{"compound": "CoNbMo₂O₁₀", "space_group": "P4mm", "method": "optB88-vdW", "net spin moment [μ_B/atom]": 0.3}
{"compound": "HfNCl", "space_group": "R-3m", "system": "+1% biaxial strain in the (0001) plane", "method": "r2SCANh", "calculated minimum direct energy gap [eV]": 3.533, "observed": "unstrained HfNCl (R-3m): smallest direct gap = 4.0 eV (powder, optical spectroscopy)"}
{"compound": "SiSn", "space_group": "Fm-3m", "system": "biaxial ε∥ = +0.75%, (001) plane", "method": "PBE", "density ρ [g/cm³]": 5.320, "average nearest-neighbor distance [Å]": 2.825, "d_min(Si–first shell) [Å]": 2.825, "longest Si bond length in the first coordination shell [Å]": 2.848, "ε⊥ (normal to the (001) plane) [%]": -0.070}
{"compound": "MoVN2", "space_group": "P4/mmm", "system": "on the lattice of ZrVN2", "method": "PBEsol", "remark": "doubtful", "spin polarization ratio near the Fermi energy [%]": 20.47, "largest local magnetic moment (spin contribution) [Bohr magnetons]": 1.005}
{"compound": "IrPt", "space_group": "R-3m", "system": "biaxial ε∥ = -1.5%, (10-10) plane", "method": "LDA", "V/N [Å3/atom]": 14}
{"compound": "MgZn₃O₄", "space_group": "Pm", "system": "ordering with Pm symmetry, 38% of pairs unlike", "method": "rigid-ion Morse (force field)", "V/N [Å3/atom]": 12}
{"compound": "YSc₄InN₆", "space_group": "Amm2", "method": "r2SCAN", "longest In bond length in the first coordination shell [Å]": 2.324}
{"compound": "Ti₂Nb₂VN₅", "space_group": "I4mm", "method": "LAK", "remark": "doubtful: it includes the strain energy of another functional's geometry", "formation energy per atom [eV/atom]": -1.3}
{"compound": "Co₃In₂Bi₂", "space_group": "C2/m", "method": "SevenNet-0 (machine-learned potential)", "remark": "without LO-TO splitting", "highest-frequency Γ mode without LO–TO splitting [cm-1]": 191}
{"compound": "PtCu", "space_group": "Cmmm", "method": "PBE", "formation energy per atom [eV/atom]": -0.1}
{"compound": "TiSiN", "space_group": "I4₁md", "system": "biaxial ε∥ = +0.8%, (001) plane", "method": "PBE", "net spin moment [μ_B/atom]": 0.2}
{"compound": "PdNiSi", "space_group": "F-43m", "method": "PBE", "V/N [Å3/atom]": 15}
{"compound": "Al3Te2S", "space_group": "I4/mmm", "system": "at 3 GPa", "method": "r2SCAN+rVV10", "DOS within ~0.2 eV of EF [states/eV per atom]": 0.365}
{"compound": "CrTiHfN₃", "space_group": "P3m1", "system": "biaxial ε∥ = +2%, (0001) plane", "method": "PBE", "lattice parameter a [Å]": 3.155, "length of lattice vector c [Å]": 7.135, "density ρ [g/cm³]": 8.652, "average nearest-neighbor distance [Å]": 2.151, "d_min(Ti–first shell) [Å]": 2.146, "longest Ti bond length in the first coordination shell [Å]": 2.221}
{"compound": "trirutile cobalt tantalate", "system": "uniaxially strained by -0.75% along [100]", "method": "PBEsol", "V/N [Å3/atom]": 11, "observed": "unstrained CoTa2O6 (P42/mnm): volume = 11.43 Å³/atom (diffraction)"}
{"compound": "AuCuIn", "space_group": "Cmcm", "method": "PBE", "longest Cu bond length in the first coordination shell [Å]": 2.850}
{"compound": "WHfSTe₃", "space_group": "P3m1", "method": "rVV10", "calculated energy band gap [eV]": 0.0}
{"compound": "W₃MoSe₆Te₂", "space_group": "P3m1", "system": "biaxial ε∥ = +1.5%, (0001) plane", "method": "PBE+D3(BJ)", "lattice parameter a [Å]": 3.383, "length of lattice vector c [Å]": 25.89, "density ρ [g/cm³]": 8.907, "average nearest-neighbor distance [Å]": 2.578, "d_min(W–first shell) [Å]": 2.548, "longest W bond length in the first coordination shell [Å]": 2.715}
{"compound": "BaCaTi₂O₆", "space_group": "Imm2", "system": "biaxial ε∥ = +2%, (100) plane", "method": "CHGNet 0.3.0 (machine-learned potential)", "V/N [Å3/atom]": 13}
{"compound": "Al₄Se₃S", "space_group": "P3m1", "method": "PET-OMAD-S+D3(BJ) (machine-learned potential)", "remark": "without LO-TO splitting", "highest-frequency Γ mode without LO–TO splitting [cm-1]": 467}
{"compound": "CdZnSe₂", "space_group": "P3m1", "system": "(0001) biaxial strain, ε∥ = +1%, ε⊥ = 0", "method": "PET-MAD-S 1.6 (machine-learned potential)", "remark": "without LO-TO splitting", "highest-frequency Γ mode without LO–TO splitting [cm-1]": 202}
{"compound": "SnZnO₂", "space_group": "R3m", "method": "r2SCAN", "remark": "doubtful: it includes the strain energy of another functional's geometry", "formation energy per atom [eV/atom]": -1.2}
{"compound": "Sn2ZrHfO6", "space_group": "Pmm2", "system": "on the lattice of Ge2ZrHfO6", "method": "LAK", "calculated energy band gap [eV]": 1.8}
{"compound": "SnTeO₄", "space_group": "Cmmm", "method": "HSE06@PBE", "calculated minimum direct energy gap [eV]": 2.770}
{"compound": "ZnCdGa₄Se₈", "space_group": "C2", "method": "PBEsol", "Ga-site bond length averaged over the 4 nearest neighbours [Å]": 2.432}
{"compound": "K₂CuAsCl₆", "space_group": "Fm-3m", "method": "rev-vdW-DF2", "calculated energy band gap [eV]": 0.4}
{"compound": "AgCuS", "space_group": "P4/nmm", "system": "at 4 GPa", "method": "LDA", "remark": "doubtful", "DOS within ~0.2 eV of EF [states/eV per atom]": 0.080}
{"compound": "WNbCSi", "space_group": "R3m", "method": "PBE", "formation energy per atom [eV/atom]": -0.2}
{"compound": "Si₆CGe₅", "space_group": "P3m1", "system": "biaxial ε∥ = -1.5%, (0001) plane", "method": "PET-MAD-S 1.6 (machine-learned potential)", "strain energy Es [meV per atom]": 5.641, "average in-plane stress (tensile positive) [GPa]": -3.147}
{"compound": "t-platinum dibismuthide", "system": "biaxial ε∥ = -1.5%, (0001) plane", "method": "PET-OMat-S (machine-learned potential)", "strain energy Es [meV per atom]": 3.264, "average in-plane stress (tensile positive) [GPa]": -1.288}
{"compound": "CdZn₂Te₃", "space_group": "P3m1", "method": "r2SCAN", "calculated energy band gap [eV]": 1.3}
{"compound": "ScNbO₄ (scandium niobate)", "space_group": "P-4m2", "method": "PET-OMAD-S (machine-learned potential)", "V/N [Å3/atom]": 10}